Compound & Space group & Case & measured & Method & Remark & Result \\
\hline
Ga5AlP6 & C222 & - & - & HSE06@PBE & - & computed band gap 2.27 eV \\
cubic cadmium(II) sulfide & F4̄3m, No. 216 & - & CdS (F-43m): highest zone-centre phonon = 246 cm⁻¹ (film, 4.1 nm, 100 K, in situ resonant Raman) & PBEsol & without LO-TO splitting & highest zone-center phonon frequency 233 cm⁻¹ \\
cubic YFeNi₄C₈ & F4̄3m, No. 216 & - & - & PBE & - & density of states within about 0.4 eV of the Fermi level 0.439 states/eV per atom \\
rhombohedral Sc₂InGaO₆ & R3, No. 146 & - & - & PBEsol & - & lowest optical phonon at the zone centre (negative if imaginary) 148.7 cm⁻¹; mean electronic relative permittivity 4.769; long-wavelength refractive index (mean over directions) 2.184; birefringence (extraordinary less ordinary index) -0.058 \\
triclinic Mg₄Zr₂SiGeN₈ & P1, No. 1 & - & - & HSE06@PBE & - & computed band gap 3.91 eV \\
monoclinic lead(II) tellurite (PbTeO₃) & P2₁/m, No. 11 & - & - & r²SCAN & - & mean electron effective mass 1.52 electron masses \\
cubic perovskite CaSnO3 & Pm-3m & - & - & MACE-MPA-0+D3(BJ) (machine-learned potential) & - & formation energy -2.35 eV per atom \\
Li3NbO8 & I-42m & - & - & MACE-MPA-0 (machine-learned potential) & - & shear modulus (Hill average) 26.66 GPa; Young's modulus (Hill average) 69.34 GPa; elastic constant C11 124.8 GPa; elastic constant C12 46.99 GPa; elastic constant C13 33.84 GPa; elastic constant C33 69.29 GPa \\
hexagonal WVAs₂Cl₂ & P6̄m2, No. 187 & under 2 GPa & - & PBE+D3(BJ) & - & lattice constant a 2.952 Å; lattice constant c 13.36 Å; density 7.499 g/cm³; mean distance to the nearest neighbour 2.537 Å; shortest distance from Cl to its first shell of neighbours 2.518 Å; longest distance from Cl to its first shell of neighbours 2.518 Å \\
trigonal SnGe₂SiO₈ & P3, No. 143 & - & - & SevenNet-0 (machine-learned potential) & - & lowest optical phonon at the zone centre (negative if imaginary) -83.83 cm⁻¹ \\
trigonal MgZnO₂ & P3m1, No. 156 & - & - & PBEsol & doubtful: it includes the strain energy of another functional's geometry & energy relative to the Cmmm (form 1) structure -28.92 meV/atom \\
orthorhombic sodium metaantimonate (NaSbO₃) & Cmcm, No. 63 & - & - & r²SCAN & - & mean electron effective mass 0.44 electron masses \\
monoclinic SnPtTe₄ & P2/m, No. 10 & (010) plane strained biaxially by -3% & - & LDA & - & energy relative to the unstrained cell 19.08 meV/atom; mean in-plane stress, positive in tension -4.096 GPa \\
Al3InN4 & Pmmm & - & - & PBEsol & - & density 5.515 g/cm³; mean distance to the nearest neighbour 2.051 Å; lattice constant a 2.966 Å; lattice constant b 4.255 Å; lattice constant c 6.007 Å; mean distance from the Al site to its 6 nearest neighbours 2.091 Å \\
monoclinic CSi₃ & C2/m, No. 12 & - & - & r²SCAN & - & density of states within about 0.2 eV of the Fermi level 0.072 states/eV per atom \\
orthorhombic copper silver sulfide (AgCuS) & Cmcm, No. 63 & - & - & PBE & - & lowest optical phonon at the zone centre (negative if imaginary) 38.90 cm⁻¹ \\
tetragonal LiCaSb & P4/nmm, No. 129 & biaxially strained by +3% in the (001) plane, cell otherwise fixed & - & PBEsol & - & lowest optical phonon at the zone centre (negative if imaginary) 76.27 cm⁻¹ \\
rhombohedral AuGaSTe & R3m, No. 160 & - & - & MACE-MPA-0 (machine-learned potential) & - & volume 28.2 Å³ per atom \\
monoclinic CdZn₂SSe₂ & Cm, No. 8 & -1% uniaxial deformation along [100] & - & Stillinger-Weber (force field) & - & volume 23.3 Å³ per atom \\
hexagonal Ni₇Al₂Pb₂ & P6̄m2, No. 187 & at the lattice parameters of Ni₇Al₂Ge₂ & - & PBEsol & - & mean distance to the nearest neighbour 2.321 Å; mean distance from the Pb site to its 10 nearest neighbours 2.563 Å \\
NiSi & Pmmn & -1.5% uniaxial strain along [100] & NiSi (Pmmn): a = 3.027 Å (powder XRD, on the paper's own axes); unstrained NiSi (B31 (MnP type), Pnma): density = 5.86 g/cm³ & r²SCAN & - & lattice constant a 2.905 Å; lattice constant b 3.313 Å; lattice constant c 4.679 Å; density 6.401 g/cm³; mean distance to the nearest neighbour 2.339 Å; shortest distance from Si to its first shell of neighbours 2.339 Å \\
omega-elemental tantalum & - & - & - & PBEsol & - & lowest optical phonon at the zone centre (negative if imaginary) -113.6 cm⁻¹ \\
monoclinic SnSSe & C2/m, No. 12 & - & - & PBEsol+D3 & doubtful: it includes the strain energy of another functional's geometry & formation energy -0.45 eV per atom \\
orthorhombic Ti₂SnO₆ & C222, No. 21 & - & - & PBE & doubtful: it includes the strain energy of another functional's geometry & formation energy -2.39 eV per atom \\